Simulation summary

Pb4SnSe3Te2 in I4mm, no. 107, -2% biaxial strain parallel to (001) by HSE06 → calculated direct band gap 0.646 eV, E_strain 9.650 meV per atom, mean in-plane normal stress in the tension-positive convention -2.651 GPa
Pb2ScO3F in P4/nmm, no. 129 by PBEsol → enthalpy of formation -2.23 eV per atom
KVSe2O8 in C2/m, no. 12 by PBEsol → enthalpy of formation -1.27 eV per atom
NbSn2S2Se4 in P3m1 by WC → DOS near EF (about ±0.2 eV) 0.569 states/eV per atom
Nb5W4 in I4/mmm, -1.5% biaxial strain in the (001) plane, other dimensions held by OFR2 → DOS near EF (about ±0.2 eV) 0.739 states/eV per atom, E_strain 13.78 meV per atom, mean in-plane normal stress in the tension-positive convention -8.600 GPa
Rh2Cu4Al9 in P-3m1, no. 164 by LDA → DOS near EF (about ±0.4 eV) 0.211 states/eV per atom
MgLiP in P4/nmm, no. 129 by PBEsol → elastic constant C33 114.8 GPa, elastic constant C44 58.71 GPa, Hill-averaged Poisson ratio 0.187, aggregate compressional wave velocity VP 7.507 km s⁻¹, shear sound speed (polycrystalline) 4.658 km s⁻¹, Debye characteristic temperature from elastic data 610.8 K
beta-cobalt tetraborate, NM calculation by PBEsol → volume 7.2 Å³/atom
C16H8Br8GaS4Se8 in C2/c, no. 15, +0.5% uniaxial deformation along [001] by rVV10 → volume 18.7 Å³/atom; vs observed: unstrained C16H8Br8GaS4Se8 (C2/c): volume = 19.03 Å³/atom (293 K, diffraction)
Ni8Cd in I4/mmm by r2SCAN → magnetic moment per atom 0.57 μ_B/atom
Pd3Si in Pm-3m, no. 221 by SCAN → enthalpy of formation -0.44 eV per atom; vs observed: Pd3Si (Pnma): formation enthalpy = -253 kJ/mol (298 K)
Pt5CuP in P4/mmm, no. 123 by LDA → DOS near EF (about ±0.2 eV) 0.761 states/eV per atom
Co2Ag3Ni3 in Amm2 by MACE-MPA-0 (machine-learned potential) → volume 13.7 Å³/atom
ThBi in R-3m, +1% uniaxial strain along [0001] by LDA → DOS near EF (about ±0.2 eV) 1.038 states/eV per atom, Fermi velocity averaged over the Fermi surface 5.621 10⁵ m/s
CrMoN2 in Cm, no. 8, using the CrNbN2 cell parameters by PBEsol → average nearest-neighbor distance 2.104 Å, average nearest-neighbor distance at the 6-coordinate Mo site 2.149 Å
Ga4Al2N5P in Cm, no. 8, P = 6 GPa by SevenNet-l3i5 (machine-learned potential) → volume 12.1 Å³/atom
Ag6ZnGa in P-6m2, no. 187, P = 9 GPa by r2SCAN → a-axis lattice constant 5.600 Å, c-axis length 4.573 Å, ρ_calc 10.46 g/cm3, average nearest-neighbor distance 2.776 Å, smallest first-neighbour distance of zinc 2.789 Å, distance from zinc to the furthest atom in its first coordination sphere 2.800 Å
Ba2AlSnP in P21/m, no. 11 by PBEsol → compression modulus 29 GPa
Mg2HgS2Te in Imm2, no. 44 by PBEsol → lowest zone-centre optic mode frequency (negative when imaginary) 42.90 cm-1
KH2PO3S in Cm, +3% biaxial strain in the (001) plane by PET-OMat-S (machine-learned potential) → volume 15.8 Å³/atom; vs observed: unstrained KH2PO3S (Cm): volume = 14.40 Å³/atom (293 K, diffraction)
CdCr2VO6 in R3, no. 146, +2% uniaxial deformation along [11-20] by PBEsol → DOS near EF (about ±0.2 eV) 0.490 states/eV per atom, DOS spin polarization near EF 99.99 %, largest single-site spin moment (m_max) 2.498 μ_B, E_strain 2.543 meV per atom, longitudinal stress in uniaxial tension (+) or compression (−) 4.074 GPa
Sb3Te4 in P63/m, no. 176 by r2SCAN → DOS near EF (about ±0.4 eV) 0.506 states/eV per atom
SnSi7 in P-4m2, no. 115 by MS2 → calculated energy band gap 0.70 eV
NbMoS4 in R3m, no. 160 by optB88-vdW (remark: doubtful: it includes the strain energy of another functional's geometry) → enthalpy of formation -1.22 eV per atom
Mg3SnSi2O8 in C2/m, no. 12, -1% biaxial strain parallel to (100) by DD-RSH-CAM → calculated direct band gap 4.649 eV
Sr3Rh7Cu2 in R-3m, no. 166, P = 5 GPa by r2SCAN → DOS near EF (about ±0.4 eV) 1.016 states/eV per atom
AgCu in R-3m, no. 166, +1.5% uniaxial deformation along [0001] by MACE-MPA-0 (machine-learned potential) → volume 15.4 Å³/atom
o-MAX TiMo2AlC2 by r2SCAN → compression modulus 233 GPa
PtCoNi in P3m1, no. 156 by AM05 → magnetic moment per atom 0.93 μ_B/atom
BaCo2Ge in P63/mmc, no. 194, P = 3 GPa by LDA (remark: doubtful) → E_MAE (easy axis > 0) -0.033 meV per atom, uniaxial magnetocrystalline anisotropy constant Ku (positive for easy axis) -0.284 MJ/m³, mL (most magnetic element) 0.018 μ_B
VCr2CoRh4 in I4/mmm, no. 139, P = 3 GPa by SOGGA11 → magnetic moment per atom 0.14 μ_B/atom
Y2RuZnC in P4/mmm, no. 123, -1% biaxial strain parallel to (100) by PET-OMat-S (machine-learned potential) → volume 18.8 Å³/atom